DFT results

| Compound | Space group | System | Theory | Remark | Result | lab value |
|---|---|---|---|---|---|---|
| CO2 | P42/mnm | - | SevenNet-0+D3(BJ) (machine-learned potential) | doubtful: it relaxed to a cell whose proportions differ from the given one's by over 8% | c11 11.51 GPa; c12 14.41 GPa; c13 10.54 GPa; c33 43.05 GPa; c44 8.45 GPa | - |
| Co3Ni3Cu2 | No. 31 | - | GGA-PBEsol | - | electronic DOS in a window of about ±0.4 eV centered on the Fermi energy 1.148 states/eV per atom; DOS spin polarization near E_F -65.36 %; largest on-site spin moment 1.647 Bohr magnetons | - |
| Sn4S3Te | No. 38 | +1.6% biaxial strain in the (100) plane | HSE | - | calculated E_g 0.2 eV | - |
| CdHg3Te4 | No. 121 | +1% biaxial strain in the (100) plane | HISS+SOC | - | atomic volume 35 Å³/atom | - |
| Ba2AlSnAs | No. 11 | on the lattice of Ba2GaSnAs | ωB97X | - | calculated direct gap E_g,dir 4.811 eV | - |
| CH4N2S | No. 14 | at 2 GPa | rVV10 | - | hole eff. mass (directional harmonic avg.) 2.500 m_e | - |
| Ba3Au2Zn2P4 | No. 164 | -2% biaxial strain in the (0001) plane | optPBE-vdW | - | atomic volume 24 Å³/atom | - |
| HfCrRuAl | No. 216 | +0.8% biaxial strain in the (111) plane | r²SCAN | - | total magnetic moment per atom 0.8 Bohr magnetons per atom | - |
| RuGe2 | No. 64 | - | PET-OMat-S (machine-learned potential) | - | shear modulus (VRH average) 45.87 GPa; Young's modulus E in the Hill approximation 123.4 GPa; ν_VRH 0.345; longitudinal wave velocity of the polycrystalline aggregate 4.867 km/s; transverse sound velocity v_t of the polycrystalline aggregate 2.366 km/s; Debye temperature Θ_D from the average sound velocity 310.0 K | - |
| BaSm2Se3 | No. 164 | - | GGA-PBEsol | - | formation enthalpy -2.0 eV/atom | - |
| Pt7Ni5 | No. 25 | +2% biaxial strain in the (010) plane | HSE | - | total magnetic moment per atom 0.6 Bohr magnetons per atom | - |
| C22H24O4 | P-1 | - | DFT-LDA | - | calculated direct gap E_g,dir 2.461 eV | - |
| Pd3Sn | No. 225 | - | r²SCAN | - | calculated E_g 0.0 eV | - |
| NaSbF6 | No. 225 | - | GGA-PBEsol | - | electron effective mass m* 0.91 m_e | - |
| SnZrSe2Te2 | No. 8 | -2.4% biaxial strain in the (100) plane | rev-vdW-DF2 | - | electronic DOS in a window of about ±0.2 eV centered on the Fermi energy 0.293 states/eV per atom; strain energy 9.827 meV/atom; half-trace of the in-plane stress tensor (compression negative) -2.288 GPa | - |
| Ir2CoPt | No. 99 | spins 90° spiral | DFT-LDA | - | total magnetic moment per atom 0.0 Bohr magnetons per atom | - |
| C14H12Cl6Si2 | No. 2 | - | PBEsol+D3(BJ) | - | calculated E_g 4.1 eV | - |
| AgAlSe2 | No. 38 | - | GGA-PBEsol | doubtful: it relaxed to a cell whose proportions differ from the given one's by over 8% | atomic volume 25 Å³/atom | AgAlSe2 (I-42d): volume = 23.83 Å³/atom (diffraction) |
| Pb2SnZnSe4 | No. 6 | on the lattice of Pb2SnZnS4 | r²SCAN | - | calculated E_g 0.8 eV | - |
| Hf2Pb2C | No. 166 | - | r²SCAN | without LO-TO splitting | highest phonon wavenumber at q = 0 (without LO–TO splitting) 574 cm-1 | - |
| TiS | I41md | - | r²SCAN | - | c44 102.2 GPa; ν_VRH 0.207; longitudinal wave velocity of the polycrystalline aggregate 8.121 km/s; transverse sound velocity v_t of the polycrystalline aggregate 4.937 km/s; Debye temperature Θ_D from the average sound velocity 660.8 K | - |
| MgHgZnSe3 | No. 186 | at 6 GPa | TASK | - | calculated direct gap E_g,dir 1.745 eV | - |
| Ta2V4FeIr | No. 6 | +1% uniaxial strain along [010] | optPBE-vdW | - | electronic DOS in a window of about ±0.2 eV centered on the Fermi energy 0.722 states/eV per atom | - |
| Hf2ZrSn2Te10 | No. 164 | - | r²SCAN | - | electronic DOS in a window of about ±0.4 eV centered on the Fermi energy 0.267 states/eV per atom | - |
| Mo2IrO6 | No. 164 | - | HSE | not the ground state | electronic DOS in a window of about ±0.2 eV centered on the Fermi energy 0.109 states/eV per atom; DOS spin polarization near E_F 4.41 %; c11 363.9 GPa; c12 370.5 GPa; c13 203.6 GPa; c33 523.9 GPa | - |
| Hf7Rh6 | No. 166 | - | r²SCAN | - | lattice parameter a 5.424 Å; length of lattice vector c 26.88 Å; ρ 13.58 g/cm³; mean nearest-neighbor separation 2.711 Å | - |
| PbSn4MgSe6 | No. 10 | - | GGA-PBEsol | - | atomic volume 26 Å³/atom | - |
| Ir3Al3Si | R-3m | - | r²SCAN | - | B_0 214 GPa | - |
| Ca4HgTe4S | No. 71 | - | DFT-LDA | - | hole eff. mass (directional harmonic avg.) 0.349 m_e | - |
| W2SnSe4Te2 | No. 156 | - | HSE | doubtful: it includes the strain energy of another functional's geometry | formation enthalpy -0.3 eV/atom | - |
| Rh8FeCo | No. 65 | - | OFR2 | - | electronic DOS in a window of about ±0.2 eV centered on the Fermi energy 1.339 states/eV per atom; DOS spin polarization near E_F -4.41 %; largest on-site spin moment 2.919 Bohr magnetons | - |
| NaBaCdAs | P4/nmm | - | PET-OMat-S (machine-learned potential) | without LO-TO splitting | highest phonon wavenumber at q = 0 (without LO–TO splitting) 140 cm-1 | - |